DFT results

With PBE, we obtain for Mn₂BiI [P3m1] a mean atomic volume of 26.7 Å³/atom.
When unstrained TaO2 (I41/a) is measured, the volume is 11.31 Å³/atom (diffraction). With PBE, we obtain for rutile-type tantalum dioxide (+0.5% equibiaxial strain in (001)) a mean atomic volume of 12.1 Å³/atom.
In experiments on HfSi (Pnma), the volume is 16.97 Å³/atom (diffraction). With PET-OMat-S (machine-learned potential), we obtain for hafnium monosilicide [Cmmm] (remark: doubtful: it relaxed to a cell whose proportions differ from the given one's by over 8%) a mean atomic volume of 17.8 Å³/atom.
Calculations on Al₂NP [P4̄m2] (Pm site ordering, fraction of unlike pairs = 67%) with PBEsol yield a mean atomic volume of 14.7 Å³/atom.
Measurements on HfO2 (P21/c) find a volume of 11.53 Å³/atom (diffraction). Calculations on cotunnite hafnium oxide with PET-OMAD-S (machine-learned potential) yield a mean atomic volume of 9.7 Å³/atom.
Measurements on MgTiO3 (R-3) at ambient pressure find a volume of 10.25 Å³/atom (diffraction). With PBEsol, we obtain for geikielite (magnesium titanate) [R3̄] (under 9 GPa) a mean atomic volume of 9.7 Å³/atom.
Calculations on ordered Sn₀.₂₅Ge₀.₃₇₅Si₀.₃₇₅ [Cm] (+2.4% uniaxial deformation along [100]) with GFN1-xTB (tight binding) yield a mean atomic volume of 25.3 Å³/atom.
Calculations on Zr₂NO [R3̄m] with PBEsol yield a mean atomic volume of 11.8 Å³/atom.
With PET-MAD-S 1.6+D3(BJ) (machine-learned potential), we obtain for Ba₂TiSnO₆ [P4/mmm] (-1.5% equibiaxial strain in (110)) a mean atomic volume of 13.0 Å³/atom.
When unstrained CoFe (Pm-3m) is measured, the volume is 11.66 Å³/atom (diffraction). Calculations on CoFe [Cmmm] (+1.5% uniaxial deformation along [001]) with MEAM (force field) yield a mean atomic volume of 11.5 Å³/atom.
Calculations on Hf2ZrMoN4 [P3m1] (-2% biaxial strain in the (0001) plane) with PBEsol yield a mean atomic volume of 11.1 Å³/atom.
Calculations on Na₂MgGeO₄ [Pmm2] with PBEsol yield a mean atomic volume of 10.4 Å³/atom.
Calculations on Sn3N4 [P31c] with PBEsol yield a mean atomic volume of 16.9 Å³/atom.
In the lab, PbSnO3 (Fd-3m) shows a volume of 15.39 Å³/atom (diffraction). With TPSS, we obtain for cubic perovskite PbSnO3 [Pm-3m] a mean atomic volume of 13.8 Å³/atom.
Calculations on Mg₆O₅S [P2/m] (-2.25% uniaxial deformation along [010]) with MACE-MPA-0 (machine-learned potential) yield a mean atomic volume of 11.1 Å³/atom.
Calculations on In₃GaTe₂Se₂ [P3m1] (-4.5% uniaxial deformation along [11̄00]) with PBE+D3(BJ) yield a mean atomic volume of 30.2 Å³/atom.
Measurements on InN (P63mc) find a volume of 15.39 Å³/atom (diffraction). Calculations on indium nitride with PBE yield a mean atomic volume of 16.1 Å³/atom.
With PET-OMat-S (machine-learned potential), we obtain for CoCuAl [Imma] (under 12 GPa) a mean atomic volume of 11.8 Å³/atom.
Calculations on KLaZr₂O₆ [Pmma] (-1.5% equibiaxial strain in (001)) with PBE yield a mean atomic volume of 13.9 Å³/atom.
As measured, Li3Sb (P63/mmc) has a volume of 19.88 Å³/atom (diffraction). Calculations on α-lithium antimonide with PET-OMat-S+D3(BJ) (machine-learned potential) yield a mean atomic volume of 18.2 Å³/atom.
With GFN1-xTB (tight binding), we obtain for SnBi₂Te₄ [I4̄m2] (+0.5% uniaxial deformation along [001]) a mean atomic volume of 30.5 Å³/atom.
With RPBE, we obtain for LiAgCo₂O₄ [C2/m] a mean atomic volume of 10.1 Å³/atom.
Calculations on K₆MgTe₄ [P6₃mc] with PBE yield a mean atomic volume of 41.4 Å³/atom.
With rev-vdW-DF2, we obtain for HfSSe [P3m1] (-1.5% uniaxial deformation along [0001]) a mean atomic volume of 22.9 Å³/atom.